DFT results

GGA-PBEsol predicts that Ag1 Cu2 Sn1 (space group Amm2, orthorhombic) (under biaxial strain of +1.5% in the (100) plane, other dimensions fixed) has a density of states N(E) averaged over approximately EF ± 0.2 eV of 0.266 states/eV per atom and a strain energy of 3.892 meV atom⁻¹.
GGA-PBE predicts that O3 Sc1 Ti1 (space group R3c, rhombohedral) (using the TiInO3 cell parameters) has a density of states N(E) averaged over approximately EF ± 0.2 eV of 0.253 states/eV per atom, a spin polarisation of the electronic states near the Fermi level of 73.86 % and a largest atomic spin magnetic moment of 0.748 Bohr magnetons.
WC gives N1 V1 (space group Fm-3m, cubic) (using the NbN cell parameters) a density of states N(E) averaged over approximately EF ± 0.2 eV of 1.282 states/eV per atom, a Fermi-surface average of vF of 2.864 10⁵ m/s, a spin polarisation of the electronic states near the Fermi level of 49.99 % and a largest atomic spin magnetic moment of 0.774 Bohr magnetons.
LDA gives hexagonal close-packed Ag ((0001) in-plane biaxial strain of -1%) a density of states N(E) averaged over approximately EF ± 0.2 eV of 0.286 states/eV per atom, a Fermi-surface average of vF of 13.02 10⁵ m/s and an average in-plane stress (tensile positive) of -2.506 GPa.
TPSS predicts that Sr2ZrRuO6 (space group I4/m) (+3.6% biaxial strain in the (001) plane) has a density of states N(E) averaged over approximately EF ± 0.2 eV of 0.258 states/eV per atom, a spin polarisation of the electronic states near the Fermi level of -99.60 % and a largest atomic spin magnetic moment of 1.417 Bohr magnetons.
GGA-PBE predicts that HfTiNbN3 (space group Imm2) (+1.5% shear strain between [010] and [100]) has a density of states N(E) averaged over approximately EF ± 0.2 eV of 0.360 states/eV per atom.
PW91 predicts that Ge4 Ni3 Pt1 (space group Pm, monoclinic) has a density of states N(E) averaged over approximately EF ± 0.2 eV of 0.330 states/eV per atom.
AM05 gives fcc Pt a density of states N(E) averaged over approximately EF ± 0.2 eV of 1.750 states/eV per atom, a Fermi-surface average of vF of 4.408 10⁵ m/s, a shear modulus (VRH average) of 67.15 GPa, a modulus of elasticity (Hill average) of 187.2 GPa, an elastic constant C11 of 364.7 GPa and an elastic constant C12 of 257.4 GPa. In the lab, it shows a shear modulus of 61 GPa (fcc), a Young's modulus of 173 GPa (293 K, 99.9% Pt), a C11 of 347 GPa (fcc) and a C12 of 254 GPa (extrapolated to 0 K).